Simulation summary

Mg4Ta2Pd3Ir3 [P4/mmm] by optPBE-vdW -> bulk modulus 132 GPa
CuZnHgBS4 [#82] by PET-OMAD-S (machine-learned potential) -> lowest optical phonon at the zone centre (negative if imaginary) 52.49 cm⁻¹
Ni3Ga [#139] by MS1 -> mean Fermi velocity 1.688 10⁵ m/s
BaSr2RuSb2O6 [#156], biaxially strained by +3% in the (0001) plane, cell otherwise fixed by PET-MAD-S 1.6 (machine-learned potential) -> energy relative to the unstrained cell 15.87 meV/atom, mean in-plane stress, positive in tension 4.935 GPa
ScSF [P4/nmm] by PET-OMAD-S+D3(BJ) (machine-learned potential) -> elastic constant C44 68.99 GPa, Poisson's ratio (Hill average) 0.258, longitudinal speed of sound in a polycrystal 7.567 km/s, transverse speed of sound in a polycrystal 4.324 km/s, elastic Debye temperature 608.2 K
rock-salt niobium monocarbide [#225], -0.8% isotropic strain within the (110) plane by HSE -> calculated band gap 0.00 eV [experiment: unstrained NbC (Fm-3m): band gap = 0 eV (a metal, no gap)]
vanadium(V) oxide (V2O5) [#62] by BEEF-vdW -> onset of strong absorption (10 per μm) 2.382 eV, reflectance at 589 nm 24.61 %, refractive index at 589 nm 2.968, extinction coefficient at 589 nm 0.025, refractive index at 193 nm 2.185, extinction coefficient at 193 nm 1.701 [experiment: V2O5 (Pmmn): refractive index = 2.42]
TaNO2F6 [C2/m] by HSE06+D3(BJ) -> calculated smallest direct gap 6.005 eV
α-NaHg, P = 2 GPa by GGA-PBEsol -> density of states within about 0.4 eV of the Fermi level 0.375 states/eV per atom
YScRh2Te2 [#115] by GGA-PBEsol -> volume 21.2 Å³/atom
In2B2P3As [#156] by r2SCAN+rVV10 -> formation energy 0.04 eV/atom
PbMn2F6 [#162], AFM, alternating (0001) planes by r²SCAN -> calculated band gap 2.90 eV
RbKNaAs [P63mc] by PET-MAD-S 1.6 (machine-learned potential) (remark: without LO-TO splitting) -> highest zone-center phonon 159 cm-1
ordered In0.5Ga0.5S [#156] by TASK -> calculated band gap 2.33 eV
ordered Cd0.75Zn0.25S0.75Se0.25 [#160] by DFT-LDA -> calculated band gap 0.00 eV
Nb3Mo2Al [#123] by PBEsol+SOC -> calculated band gap 0.00 eV
Pt2Al3 [#164], +2% [11-20] uniaxial strain by r²SCAN -> mean transverse strain -0.530 %
TaAsSe [Immm] by PET-MAD-S 1.6 (machine-learned potential) -> volume 18.9 Å³/atom
CH3N3O2S [P-1], at 1 GPa by r2SCAN+D3(BJ) -> lowest optical phonon at the zone centre (negative if imaginary) 52.24 cm⁻¹
MgMnCoPt [#216] by GGA-PBEsol -> formation energy -0.19 eV/atom
RaAs2O6 [P-31m], +0.8% uniaxial strain along [1-100] by HSE -> calculated smallest direct gap 5.452 eV, energy relative to the unstrained cell 0.515 meV/atom, uniaxial stress, positive in tension 1.615 GPa
inverse Heusler Mn2CoAl [F-43m], +1.8% shear strain between [110] and [001] by GGA-PBEsol (remark: doubtful) -> magnetic moment 0.50 μB/atom [experiment: unstrained Mn2CoAl (F-43m): saturation moment per atom = 0.4875 μB (polycrystal, 5 K, SQUID)]
BeSn2HgSe4 [#10] by PET-OMat-S (machine-learned potential) (remark: without LO-TO splitting) -> highest zone-center phonon 410 cm-1
Ag3AuS2 [R32] by SG4 -> hole mass (harmonic mean over directions) 0.830 m_e, shear modulus (Hill average) 4.19 GPa, Young's modulus (Hill average) 12.26 GPa, elastic constant C11 75.12 GPa, elastic constant C12 59.69 GPa